Computed values

HISS+SOC run on Ca4SnP (P4/mmm), (101) surface, 4.1 Å film finished: computed band gap = 0.0 eV
r²SCAN+SOC run on CoPt2Al4 (R-3m), (0001) surface, 13.5 Å film finished: computed band gap = 0.0 eV
HISS run on InSiO3 (11-20) surface (No. 162), 9.5 Å thick film finished: computed band gap = 4.5 eV
HSE06 run on Al8Pt4RhIr (No. 10) finished: computed band gap = 0.0 eV
HSE06 run on HgScRbBr6 (11-20) surface (No. 149), 7.1 Å thick film finished: computed band gap = 3.9 eV
MS-PBEl run on Zn3Cu2PdScHf2 (No. 38) finished: computed band gap = 0.0 eV
HSE06 run on SnAu2BaS4 (No. 23) finished: computed band gap = 1.9 eV
LDA run on Al4NiPtIr2 (110) surface (No. 99), 10.4 Å thick film finished: computed band gap = 0.0 eV
HSE06 run on InNaSe2 (No. 166) finished: computed band gap = 1.9 eV
HSE06 run on Al3Cu4W, (110)-oriented slab, ~8 Å thick finished: computed band gap = 0.0 eV
r²SCAN run on AlMnSi (No. 107) finished: computed band gap = 0.9 eV
HSE06 run on Y4HfRh5 (P4/mmm), (110) surface, 7.0 Å film finished: computed band gap = 0.0 eV
HISS run on YbVO4 (I41/amd), (110) surface, 4.9 Å film finished: computed band gap = 5.1 eV [lab value: bulk YbVO4 (I41/amd): band gap = 3.79 eV (optical absorption)]
r²SCAN run on CaIrP (P213) finished: computed band gap = 0.0 eV
BEEF-vdW run on NiTiSi (10-10) surface (No. 189), 10.5 Å thick film finished: computed band gap = 0.0 eV
HSE06 run on NiNbZrSi2 (No. 12) finished: computed band gap = 0.0 eV
LDA run on ordered ReS0.5Se1.5 (No. 2), two-dimensional (2D) nanosheet, 2 layers thick finished: computed band gap = 1.3 eV
HISS run on Zn2CdTe3 (Cmc21), (100) surface, 19.7 Å film finished: computed band gap = 2.6 eV
rev-vdW-DF2 run on MoWNbSe6 (No. 8), two-dimensional (2D) nanosheet, 2 layers thick finished: computed band gap = 0.0 eV
LDA run on Ni7HfAs2 (100) surface (No. 139), 5.6 Å thick film finished: computed band gap = 0.0 eV
BEEF-vdW run on Zr3Ti3Sn2 (Pm) finished: computed band gap = 0.0 eV
SCAN run on NbTaMg4O9 (No. 158) finished: computed band gap = 4.4 eV
HSE06 run on ZnSr2SeO6 (No. 225) finished: computed band gap = 2.0 eV
GW (G0W0@r²SCAN) run on SnZrO4 (No. 109) finished: computed band gap = 4.2 eV
HSE06@PBE run on ordered Si0.5Ge0.5O2 (010) surface (No. 65), 6.1 Å thick film finished: computed band gap = 4.4 eV
r²SCAN+D3(BJ)-ATM run on Nb2CSe2 (No. 12) finished: computed band gap = 0.0 eV
HSE06 run on ZnRh2Ta (100) surface (No. 139), 6.1 Å thick film finished: computed band gap = 0.0 eV
optB88-vdW run on Pt3Ru2 (10-11) surface (No. 166), 9.4 Å thick film finished: computed band gap = 0.0 eV
HSEsol run on BiRhCa (100) surface (No. 62), 7.3 Å thick film finished: computed band gap = 0.0 eV
HSE06 run on ZnMg2Si, (010)-oriented slab, thickness ≈ 8 Å, indices referred to the ordered cell, Ca substituted for the outermost Mg finished: computed band gap = 0.0 eV
HSE06 run on AgAlSe2 (P3m1), (11-20) surface, 7.4 Å film (remark: doubtful: the cells may differ in a second way, such as a distortion that only some of them made, so their differences needn't come from the stated change) finished: computed band gap = 3.1 eV [lab value: bulk AgAlSe2 (I-42d): band gap = 2.55 eV]
HSE12 run on Sc2Se (Pnma), (100) surface, 3.6 Å film (remark: doubtful) finished: computed band gap = 0.4 eV